Simulation summary

[GGA-PBEsol] intermetallic Ti4VAl3 in #139 (remark: without LO-TO splitting): highest zone-center phonon = 358 cm⁻¹
[GGA-PBEsol] RbCrS2O8 in #147 (remark: doubtful): electron effective mass = 6.39 electron masses
[GGA-PBEsol] hafnium nitride in #189, biaxial ε_∥ = +3%, (0001) plane: volume = 13.1 Å³ per atom; vs lab value: unstrained HfN (Fm-3m): volume 11.53 Å³/atom (diffraction)
[BEEF-vdW] IrTi4Al5 in P4/mmm: formation energy = -0.51 eV per atom
[r2SCAN+rVV10] C10H6Se2 in P-1, at 1 GPa: hole mass (harmonic mean over directions) = 1.692 m_e
[HSE] intermetallic Pt6AgAuZn4 in #139 (remark: doubtful: it includes the strain energy of another functional's geometry): formation energy = -0.50 eV per atom
[LDA (VWN)] Hf2Sn2S7Se in P3m1: calculated smallest direct gap = 1.135 eV
[HSEsol] C7H7FN2S in #2, at 2 gigapascals: calculated smallest direct gap = 4.297 eV, hole mass (harmonic mean over directions) = 2.733 m_e
[GGA-PBEsol] NbRu5Si4 in P4/mmm: formation energy = -0.64 eV per atom
[PET-OMAD-S (machine-learned potential)] intermetallic Sc4LaZn in #51: bulk modulus = 45 GPa
[PET-OMat-S (machine-learned potential)] Au7Ni in I4/mmm: volume = 17.0 Å³ per atom
[r²SCAN] CaCo2Ge2 (calcium cobalt germanide) in #139: density = 6.324 g/cm³, mean distance to the nearest neighbour = 2.468 Å, lattice constant a = 3.935 Å, lattice constant c = 10.28 Å, mean distance from the Ge site to its 4 nearest neighbours = 2.310 Å; vs lab value: a = 4, c = 10.33 Å
[GGA-PBEsol] CuGaOTe in #129, at the lattice parameters of CuAlOTe: density of states within about 0.2 eV of the Fermi level = 0.372 states/eV per atom
[GGA-PBEsol] Pb3Cd2Se5 (lead cadmium selenide) in #166: electron effective mass = 0.18 electron masses
[GAM] intermetallic FeNi9Zn2 in #123, biaxial ε_∥ = -1%, (001) plane: density of states within about 0.4 eV of the Fermi level = 1.008 states/eV per atom, spin polarisation near the Fermi level = -56.50 %, largest spin moment on one atom = 2.986 μB
[HSE] Nb2MoRu in P4/mmm: density of states within about 0.2 eV of the Fermi level = 0.263 states/eV per atom